{"compound": "orthorhombic trichromium dicarbide", "space_group": "Pnma", "method": "AM05", "volume [Å3/atom]": 8.5, "measured": "volume 9.02 Å³/atom (diffraction)"}
{"compound": "B33 HfPt", "space_group": "Cmcm", "method": "PBE+D3", "volume [Å3/atom]": 18.4, "measured": "HfPt (Pm-3m): volume 16.85 Å³/atom (diffraction)"}
{"compound": "β-cadmium diphosphide", "method": "r2SCANh", "volume [Å3/atom]": 23.3, "measured": "volume 23.04 Å³/atom (diffraction)"}
{"compound": "alpha-manganese(II) molybdate", "space_group": "C2/m", "method": "PBE", "volume [Å3/atom]": 14.4, "measured": "volume 14.23 Å³/atom (diffraction)"}
{"compound": "monoclinic nickel diphosphide", "method": "r2SCAN", "volume [Å3/atom]": 14.7, "measured": "volume 14.59 Å³/atom (diffraction)"}
{"compound": "NaBrO3", "space_group": "P213", "method": "revPBE", "volume [Å3/atom]": 17.4, "measured": "volume 15.09 Å³/atom (diffraction)"}
{"compound": "DyVO4", "space_group": "I41/amd", "method": "r2SCAN+rVV10", "volume [Å3/atom]": 13.1, "measured": "volume 13.34 Å³/atom (diffraction)"}
{"compound": "hexagonal RbSc(SeO3)2", "space_group": "P63mc", "method": "PBEsol", "volume [Å3/atom]": 16.6, "measured": "volume 16.57 Å³/atom (298 K, diffraction)"}
{"compound": "Th3P4-type La3S4", "method": "optB88-vdW", "volume [Å3/atom]": 23.9, "measured": "volume 23.52 Å³/atom (diffraction)"}
{"compound": "scacchite (manganous chloride)", "method": "r2SCAN", "volume [Å3/atom]": 23.8}
{"compound": "Co2B", "space_group": "I4/mcm", "method": "rVV10", "volume [Å3/atom]": 8.8, "measured": "volume 8.85 Å³/atom (diffraction)"}
{"compound": "AuTeI", "space_group": "P21/c", "method": "r2SCAN+rVV10", "volume [Å3/atom]": 32.8, "measured": "volume 32.36 Å³/atom (diffraction)"}
{"compound": "orthorhombic plumbous bromide", "method": "PBEsol", "volume [Å3/atom]": 29.8, "measured": "volume 30.32 Å³/atom (diffraction)"}
{"compound": "tetragonal thallium monoselenide", "space_group": "I4/mcm", "method": "HSE06+D3", "volume [Å3/atom]": 26.9, "measured": "volume 28.02 Å³/atom (diffraction)"}
{"compound": "orthorhombic LiEuPSe4", "space_group": "Ama2", "method": "PBE", "volume [Å3/atom]": 26.1}
{"compound": "cadmium thiogallate (CdGa2S4)", "method": "r2SCAN+D3", "volume [Å3/atom]": 22.4, "measured": "volume 22.37 Å³/atom (diffraction)"}